BaZnAs2O7 (P21/c), (110) surface
functional: r2SCAN
surface energy: 0.64 J/m²

Lu6In5GaO18 (No. 8)
functional: r²SCANh
energy of formation: -2.87 eV per atom

Mo3Zn3N (No. 227)
functional: r²SCANh
volume: 12.7 Å³ per atom

BaTaO3 (Pm-3m), (221) surface
functional: r²SCAN+rVV10
surface energy: 1.59 J/m²

CdAs2 (No. 98), (110) face
functional: band alignment in G0W0 (on r²SCAN's bands)
remark: about 0.9 eV more on a face of like energy
ionisation energy by G0W0 at the most stable face: 5.04 eV
electron affinity by G0W0: 4.10 eV

Cu2HfTe3 (No. 12)
functional: r²SCAN+rVV10
volume: 24.5 Å³ per atom
lab value: volume = 24.42 Å³/atom (diffraction)

AgMg2F5 (No. 63), (100) face
functional: r2SCAN
surface energy: 0.63 J/m²

Pb4CrSn11Te16 (No. 139)
functional: r²SCAN+rVV10
bulk modulus: 39 GPa

KMgP (No. 129), (001) face
functional: r2SCAN
surface energy: 0.18 J/m²

Ag3SnTe3 (No. 148)
functional: r2SCAN
bulk modulus: 37 GPa

BaSBr (Immm)
functional: r²SCAN+U ΔSCF, scaled to measurement
estimated energy of Ce³⁺'s lowest 4f-5d absorption: 2.79 eV

Pb16AuZr15O48 (P1)
functional: r2SCAN
remark: the magnetic order is undecided
net moment: 0.01 μB per atom

CrTeSe4 (No. 10)
functional: r²SCAN+rVV10
remark: the magnetic order is undecided
net moment: 0.36 μB per atom

C3H4O2N2 (No. 15)
functional: r²SCAN+rVV10
shear modulus: 11 GPa
Young's modulus: 27 GPa

Zr5Sn3Se (No. 193), (10-11) face
functional: r2SCAN
surface energy: 1.36 J/m²

GdCuSb2 (No. 129), (103) face
functional: r2SCAN
work function: 4.23 eV

HfZrC2 (No. 123)
functional: r2SCAN
bulk modulus: 238 GPa

ZrNb2Te6 (P-31m), no spin
functional: r²SCAN+D4
energy of formation: -0.67 eV per atom

Na2MnSnO4 (P2/c)
functional: r²SCAN+U
shear modulus: 62 GPa
Young's modulus: 156 GPa

RaFe2(PO4)2 (No. 14)
functional: r²SCAN+U
largest atomic moment: 3.42 μB
magnetisation: 0.00 T
lead of parallel spins over the best other order: -3 meV per magnetic atom

CaMnSnO4 (No. 26)
functional: r²SCAN+U
energy of formation: -2.39 eV per atom

CaNb15C8 (No. 8), Ca at infinite dilution
functional: r2SCAN
heat of solution of the dopant: 2.81 eV
heat of solution of the dopant at saturation: 2.81 eV
change of volume by one atom of the dopant: 6.2 Å³
binding energy of the dopant with a vacancy: 0.93 eV

Ag2HgSiSe4 (No. 31)
functional: r2SCAN
energy of formation: -0.33 eV per atom

Ag4Al7 (No. 12), (80-1) face
functional: r2SCAN
surface energy: 0.83 J/m²